Calculated properties

At the HSE06 level, CuGaTeS in Cc shows a formation energy per atom of -0.5 eV/atom.
According to r2SCAN, Mn₃Ru₅OsSn₃ in P3m1 has a formation energy per atom of -0.2 eV/atom.
At the r2SCAN level, full-Heusler ScCo₂Ge shows a formation energy per atom of -0.4 eV/atom.
According to HSE06, ilmenite-type NiMnO₃ has a formation energy per atom of -1.6 eV/atom.
According to r²SCAN+rVV10, TlGa₃(BO₃)₄ in P2/c has a formation energy per atom of -2.2 eV/atom.
At the r2SCAN level, Bi₄UNb₁₀TcO₃₆ in P-1 shows a formation energy per atom of -2.6 eV/atom.
According to r²SCAN+rVV10, TlYO₂ in R-3m has a formation energy per atom of -2.6 eV/atom.
According to r2SCAN, MoAlB MAB phase in Cmcm has a formation energy per atom of -0.5 eV/atom. In the lab, MoAlB (Cmcm) shows a formation enthalpy of -132 kJ/mol, or -0.456 eV/atom (layered orthorhombic MoAlB, ceramic, 298 K, thermal analysis and calorimetry with literature data for MoB and Al).
According to r2SCAN, SrNbO₃ in Cmcm has a formation energy per atom of -3.0 eV/atom.
At the r2SCAN level, Li₂NbNi₅Sb₂ in I4/mmm shows a formation energy per atom of -0.3 eV/atom.
According to r2SCAN, Cu₇GaAl₆O₁₄ in P6₃/m has a formation energy per atom of -2.2 eV/atom.
At the r2SCAN level, Ta5Cu3 in I4/mcm shows a formation energy per atom of 0.2 eV/atom.
According to r2SCAN, Sn₂(CN₂)₃ in R-3c has a formation energy per atom of 0.3 eV/atom.
At the r²SCAN+rVV10 level, CuCd₂AlTe₄ in I-42m shows a formation energy per atom of -0.4 eV/atom.
At the r2SCAN level, manganese monoarsenide in P6₃/mmc shows a formation energy per atom of -0.4 eV/atom. Measurements on MnAs (kaneite, P63/mmc) find a formation enthalpy of -57.3 kJ/mol, or -0.297 eV/atom (single crystal, 298.15 K).
At the HSE06 level, Ra3SnO in Imma shows a formation energy per atom of -1.3 eV/atom.
At the r²SCAN+D4 level, GaGe₁₁F₂₄ in P1 shows a formation energy per atom of -2.2 eV/atom.
According to r2SCAN, Ga2Ti5O3 in P3m1 has a formation energy per atom of -1.6 eV/atom.
At the r2SCAN level, K₃Ta₂As₄O₁₂Cl in P-3 shows a formation energy per atom of -2.0 eV/atom.
According to r²SCAN+U, plattnerite (plumbic oxide) has a formation energy per atom of -1.1 eV/atom. As measured, PbO2 (P42/mnm) has a formation enthalpy of -277.4 kJ/mol (plattnerite, 298.15 K).
According to HSE06, Ti₂SnO₆ in P4₂/mnm has a formation energy per atom of -2.7 eV/atom.
According to r2SCAN, CeHfN₂ in R-3m has a formation energy per atom of -1.9 eV/atom.
According to r²SCAN+rVV10, iridium(III) fluoride in Im-3 has a formation energy per atom of -1.5 eV/atom. As measured, Ir2F6 (R-3c) has a formation enthalpy of -1013 kJ/mol (0 K).
At the r2SCAN level, GaTeI in Pbca shows a formation energy per atom of -0.5 eV/atom.
At the r²SCAN+rVV10 level, K₄FeSb₃S₈ in P-1 shows a formation energy per atom of -0.9 eV/atom.
According to r2SCAN, Zn2Sn2As3N in C2 has a formation energy per atom of -0.1 eV/atom.
At the HSE06 level, MoGaAl in Cmcm shows a formation energy per atom of -0.3 eV/atom.
According to r2SCAN, Ca2Cu9Ti8Ru4O36 in Immm has a formation energy per atom of -2.1 eV/atom.
At the r2SCAN level, Si2BC2P in Cmc21 shows a formation energy per atom of -0.2 eV/atom.
At the r2SCAN level, MgBe₄Al₂Ge₂N₈ in P2/c shows a formation energy per atom of -1.0 eV/atom.
According to r2SCAN, K₃Gd₃O₅NH in Cmc2₁ has a formation energy per atom of -2.4 eV/atom.
At the r²SCANh level, Ti₅Sn₁₇O₃₈(AsO₆)(AsO₄) in C2 shows a formation energy per atom of -2.1 eV/atom.